DFT results

WC predicts that WMo₃ in R3̄m has a calculated band gap of 0.00 eV.
HSEsol gives a sheet of Bi2Se3 a calculated band gap of 1.37 eV.
DFT (LDA) gives ZrTiSi₄ in C2/m (+1% biaxial strain in the (010) plane) a calculated band gap of 0.00 eV.
DFT (PBEsol) gives PrAu₂Al₂ in P4/nmm (+1.5% biaxial strain in the (110) plane) a calculated band gap of 0.00 eV.
DFT (PBEsol) predicts that Eu₃In₂O₅F₂ in I4/mmm has a calculated band gap of 0.00 eV.
DFT (r2SCAN) gives AlBN₂ in P3m1 a calculated band gap of 2.31 eV.
DFT (LDA) gives GeSi15 in Amm2 (-0.8% biaxial strain in the (010) plane) a calculated band gap of 0.42 eV.
PBE0@PBE gives a sheet of BiInSe2Te (+0.5% biaxial strain in its plane) a calculated band gap of 2.11 eV.
DFT (LDA) predicts that WMo3Co4 in P-6m2 has a calculated band gap of 0.00 eV.
DFT (LDA) predicts that SrPbTiSnO6 in Pmm2 (+1.5% biaxial strain in the (001) plane) has a calculated band gap of 2.72 eV.
HSE06@PBE predicts that InGaPSb in R3m (at 3 GPa) has a calculated band gap of 0.83 eV.
mBJ gives MgZn₂S₃ in P3m1 (at 2 GPa) a calculated band gap of 3.90 eV.
mBJ predicts that YSc₂GaN₄ in I4/mmm has a calculated band gap of 1.48 eV.
HSE03 predicts that ScIn₂AlO₆ in Cm has a calculated band gap of 4.05 eV.
As measured, NaBiS2 (alloy, Fm-3m) has a band gap of 1.4 eV (nanostructure, optical absorption). PBE+D3(BJ) gives sodium bismuth sulfide in I4₁/amd a calculated band gap of 0.74 eV.
DFT (r2SCAN) predicts that Ti₃Nb₃C₄ in P3̄m1 has a calculated band gap of 0.00 eV.